1. W4Mo3 (space group Fmm2), +2% uniaxial strain along [010]: rSCAN mean atomic volume 16 Å3/atom
2. BaSi2 (space group P6/mmm): DFT-PBEsol density of electronic states g(E) within roughly 0.2 eV on either side of the Fermi level 0.566 states/eV per atom, mean magnitude of the group velocity on the Fermi surface 5.555 10⁵ m/s, Hill shear modulus 29.14 GPa, polycrystalline Young's modulus (Hill) 74.57 GPa, c11 84.77 GPa, c12 53.33 GPa
3. ordered Sn0.5Ge0.3Si0.2 (space group Cm): DFT-r2SCAN (remark: doubtful: it includes the strain energy of another functional's geometry) formation energy from the elements 0.1 eV per atom
4. Pb2SnTiO6 (space group P4mm): DFT-PBE cell parameter a 5.668 Å, c lattice constant 4.307 Å, mass per unit volume 8.124 g/cm^3, avg. NN distance rNN 2.065 Å, minimum first-shell coordination distance d_min of Pb 2.554 Å, longest Pb–neighbour distance in the first coordination sphere 2.891 Å
5. CsTlP2S6 (space group Imm2), -1.2% (100) biaxial strain: GLLB-SC calculated energy gap 3.3 eV
6. hawleyite (CdS), -0.75% (110) biaxial strain: PBE0 calculated minimum vertical band gap 2.606 eV [experimental value: unstrained CdS (zincblende, F-43m): band gap 2.4 eV (300 K, direct)]
7. IrO2 (space group P4_2/mnm), at p = 4 GPa: PET-MAD-S 1.6 (machine-learned potential) mean atomic volume 10 Å3/atom [experimental value: IrO2 (P42/mnm) at ambient pressure: volume 10.68 Å³/atom (diffraction)]
8. PtS2, two-dimensional structure, in-plane εxx = εyy = +2.4%: rSCAN ionisation energy 6.7 eV
9. rutile HfO2, (001) in-plane biaxial strain of +3.6%, no out-of-plane cell relaxation: DFT (LDA) elastic strain energy 45.00 meV per atom, average in-plane stress (tensile positive) 15.32 GPa
10. BeBrCl (space group Ima2): HSE06@PBE calculated minimum vertical band gap 7.047 eV
11. KSrCO3F (space group P-6m2): DFT-PBE (remark: doubtful) directionally averaged hole effective mass (harmonic mean) 2.012 m_0
12. VMoN2 (space group R-3m): SevenNet-0 (machine-learned potential) (remark: without LO-TO splitting) top zone-centre optical mode 501 1/cm
13. BaTiO3 (space group Amm2), +1% biaxial strain in the (001) plane: HSE03 calculated minimum vertical band gap 4.073 eV [experimental value: unstrained BaTiO3 (tetragonal, P4mm): smallest direct gap 3.05 eV (single crystal, 298 K, from k^2 extrapolation, optical absorption edge)]
14. Zr4WC5 (space group R-3m), +2.4% axial strain in the [0001] direction: CHGNet 0.3.0 (machine-learned potential) elastic strain energy 4.765 meV per atom, uniaxial stress (+ tensile, − compressive) 5.178 GPa
15. GaAlSb2 (space group R3m): WC electron band mass 0.03 m_0
16. Zr3Cu4Ge2 (space group P-62m), +2% uniaxial strain along [1-100]: DFT-PBEsol calculated energy gap 0.0 eV